First-principles data

* rhombohedral NbSrO2 [R-3m, #166]: PET-OMat-S (machine-learned potential) volume 13.3 A^3/atom
* L12 Co3Ta, +1.5% biaxial strain parallel to (001): PET-MAD-S 1.6 (machine-learned potential) volume 11.9 A^3/atom [experimental value: unstrained Co3Ta (Pm-3m): volume 12.36 Å³/atom (diffraction)]
* monoclinic Ga2AgCuBr8 [C2, #5], at a pressure of 3 GPa: DFT (LDA) volume 24.8 A^3/atom
* orthorhombic Li2NaSe9 [Imm2, #44]: DFT (LDA) volume 22.1 A^3/atom
* tetragonal Ni2Zr2Y [I4/mmm, #139]: DFT (r2SCAN) volume 20.0 A^3/atom
* trigonal Al2GaZn2 [P-3m1, #164]: SevenNet-l3i5 (machine-learned potential) volume 17.9 A^3/atom
* anti-CdI2-type Ta2C: OFR2 volume 13.7 A^3/atom [experimental value: volume 13.77 Å³/atom (293 K, diffraction)]
* tetragonal TbNaO2 [I41/amd, #141]: SevenNet-l3i5 (machine-learned potential) volume 14.2 A^3/atom
* orthorhombic InScYN3 [Imm2, #44], -0.5% biaxial strain parallel to (001): DFT (r2SCAN) volume 12.9 A^3/atom
* tetragonal Rb2KBP2 [I4/mmm, #139]: PET-OMat-S (machine-learned potential) volume 36.8 A^3/atom
* cubic YK2O6I [Fm-3m, #225]: BLYP volume 14.8 A^3/atom
* rhombohedral ordered CdS0.25Se0.75 [R3m, #160]: HISS volume 27.6 A^3/atom
* Al2CS [I-42d]: r2SCAN+D3(BJ) volume 15.1 A^3/atom
* trigonal Zn3Cd2MgSe6 [P3m1, #156]: DFT-PBEsol volume 24.8 A^3/atom
* rhombohedral Zn3Pb2S2Se3 [R3m, #160]: r2SCAN+rVV10 volume 26.4 A^3/atom
* rhombohedral SnCoLa2 [R3m, #160]: DFT (r2SCAN) volume 25.5 A^3/atom
* rhombohedral In2AlLaO6 [R-3, #148]: DFT (r2SCAN) volume 13.9 A^3/atom
* Au2AgSn3In2 [P-4m2]: hybrid DFT (HSE06) volume 22.6 A^3/atom
* tetragonal CoTi2 [I4/mmm, #139]: EAM (force field) volume 15.4 A^3/atom [experimental value: CoTi2 (Fd-3m): volume 12.70 Å³/atom (diffraction)]
* orthorhombic PtSrO3 [Imma, #74], -2% biaxial strain parallel to (100): MACE-MPA-0 (machine-learned potential) volume 12.9 A^3/atom
* triclinic H2SeCl [P1, #1], at a pressure of 8 GPa: DFT (LDA) volume 12.7 A^3/atom
* Ta3MnS8 [R-3m]: r2SCAN+rVV10 volume 20.2 A^3/atom
* orthorhombic Zn6Cu2Ag2LuLa [Imm2, #44], -0.8% biaxial strain parallel to (010): hybrid DFT (HSE06) volume 17.7 A^3/atom
* triclinic V2O5 [P-1, #2]: hybrid DFT (HSE06) (remark: doubtful: it relaxed to a cell whose proportions differ from the given one's by over 8%) volume 14.1 A^3/atom [experimental value: V2O5 (Pmmn): volume 12.91 Å³/atom (diffraction)]